Computed values

PBEsol gives the (11-20) surface plane of MgPb$_{2}$ in P-6m2 (film thickness 3.5 Å) a specific surface energy of 0.51 J/m^2.
WC gives the neutral point defect $\mathrm{V_{Sb}}$ (site 3 of 6) in ordered Ga$_{0.5}$Al$_{0.5}$Sb in Pm (pure-element reservoirs, 24-atom supercell) (remark: doubtful: it includes the strain energy of another functional's geometry) a defect formation energy of 3.02 eV.
HSE06@PBE gives the (001) surface plane of ordered Rb$_{0.5}$Li$_{0.5}$F in C2/c (film thickness 7.7 Å) a computed E$_{g}$ of 7.06 eV.
PBEsol predicts that C40 TaSi2 in P6222 has a mean atomic volume of 14.3 A^3/atom. Measurements on TaSi2 (P6222) find a volume of 14.47 Å³/atom (diffraction).
r²SCAN+D3(BJ) predicts that the neutral point defect $\mathrm{V_{Mo}}$ (site 2 of 2) in Ta$_{2}$Mo$_{2}$SSe$_{7}$ in P3m1 (pure-element reservoirs, 36-atom supercell) has a defect formation energy of 5.72 eV.
PBEsol gives RuNiGaAl in P4mm a unit-cell parameter a of 2.989 Å, a unit cell dimension c of 5.670 Å, a mass density of 8.408 g cm⁻³, a mean nearest-neighbour distance of 2.537 Å and a minimum distance between any two atoms of 2.526 Å.
HSE06@PBE gives the (010) surface plane of ordered GaAs$_{0.8}$Sb$_{0.2}$ in Cm (film thickness 4.1 Å) a VBM depth below vacuum of 5.47 eV.
PBEsol predicts that CSi2 in P3m1 has a mean atomic volume of 12.6 A^3/atom.